DFT results

DD-RSH-CAM with spin-orbit coupling run on Ga2ZnGeN4 (P-42m, No. 111) finished: theoretical electronic band gap = 3.09 eV [measured: Ga2ZnGeN4 (alloy, P63mc): band gap = 3.02 eV]
r2SCAN run on Ba2CBi (Cc, No. 9) finished: rigidity modulus = 12 GPa, tensile modulus = 32 GPa
r2SCAN run on In3SeS4 (Cm) finished: density ρ = 4.40 g cm⁻³, energy relative to competing phases = 92 meV/atom, atomization energy per atom = 3.31 eV atom⁻¹, electronic density of states at the Fermi level N(EF) = 0.12 per eV per atom
r2SCAN run on Ag3NaO4 (Pmmm, No. 47), neutral vacancy on the O sublattice finished: vacancy-induced change in total magnetic moment = 0.00 μ_B
r2SCAN+U run on FeNi4O5 (I4/m, No. 87) finished: largest local moment = 3.41 μ_B, saturation magnetisation μ_0M_s = 0.00 T, energy of the lowest non-ferromagnetic order relative to the ferromagnetic state = -103.4 meV per magnetic atom
r2SCAN run on RhLiSi2O6 (C2/c, No. 15) finished: bulk elastic modulus = 133 GPa
r2SCAN run on Al7BeAg15EuB8O32 (P1, No. 1) finished: formation enthalpy = -1.91 eV atom⁻¹
HSE06 with spin-orbit coupling where it matters, at 300 K run on MgGa2GeN4 (I-42m) finished: HSE06 electron DOS mass = 0.22 m0
r2SCANh run on Mo7In16SeO48 (Cmmm, No. 65) finished: total magnetic moment per atom = 0.00 μB/atom
r2SCAN run on TiBaSiO5 (P2_1/c, No. 14), (001) slab finished: ionization energy = 6.19 eV
HSE06 run on W16NbTa15O87Te (Cm, No. 8) finished: theoretical E_gap with SO coupling = 2.04 eV
r2SCAN run on Bi15Ni26S16 (P1, No. 1), (001) slab (remark: on the NiS2 side of (001), next to Ni) finished: r2SCAN activation energy for dissociation of adsorbed H2 = 0.26 eV, dissociative chemisorption energy of H2 with fragments on neighbouring sites at the r²SCAN level = -0.70 eV, ETS for H2 dissociation in r2SCAN = -0.43 eV
r2SCAN run on Sc7HoSe2 (Pma2, No. 28) finished: volume per atom = 24.1 Å³/atom
HSE06 run on Mg4Po3Se (I-42m, No. 121) finished: theoretical Eg^dir = 2.01 eV, theoretical E_gap with SO coupling = 1.33 eV
r2SCAN run on Al3V12C8 (P6_3/mcm, No. 193) finished: bulk elastic modulus = 212 GPa
r2SCAN run on TaSbO4 (P-1, No. 2) finished: total magnetic moment per atom = 0.00 μB/atom
HSE06 run on NiBeF6 (P2_1/c, No. 14) finished: theoretical Eg^dir = 3.64 eV
r2SCAN+rVV10 run on AlKOS (Cmce, No. 64) finished: volume per atom = 20.9 Å³/atom
r2SCAN run on scheelite WSrO4, (001) slab finished: ionization energy = 7.51 eV
r2SCAN+rVV10 run on Ba4KCsO5 (P2/m, No. 10) finished: rigidity modulus = 17 GPa, tensile modulus = 44 GPa
r2SCAN run on Nb8CsO14 (C2/m, No. 12) finished: formation enthalpy = -2.62 eV atom⁻¹
r2SCAN run on RuZr35 (P-6m2, No. 187) finished: theoretical electronic band gap = 0.00 eV
r2SCAN run on Al2Fe9B9 (Cmcm, No. 63) finished: theoretical electronic band gap = 0.00 eV
HSE06 run on LaAc3O3(O2)3 (R3c) finished: formation enthalpy = -2.42 eV atom⁻¹